First-principles data

[r2SCAN] Ba₂AuAl₇ (space group P4mm): V/N = 23.2 Å³/atom
[r2SCAN] Mn₂Pd₃Pt₃ (space group Pmmm): V/N = 14.9 Å³/atom
[r2SCAN] La2Pd3Al9 (space group Cmcm): V/N = 18.0 Å³/atom
[r²SCAN+rVV10] C6H5Ag2ClO5S (space group P21/c): V/N = 11.5 Å³/atom [lab value: volume = 12.43 Å³/atom (295 K, diffraction)]
[r2SCAN] LaMoN₂ (space group P4/mmm): V/N = 14.4 Å³/atom
[r2SCAN] LiNiPa2S5 (space group Cmc21): V/N = 18.4 Å³/atom
[r2SCAN] Ca2NiIr3Si4 (space group P-4m2): V/N = 16.4 Å³/atom
[r2SCAN] Ra₂ScO₃F (space group I4mm): V/N = 17.7 Å³/atom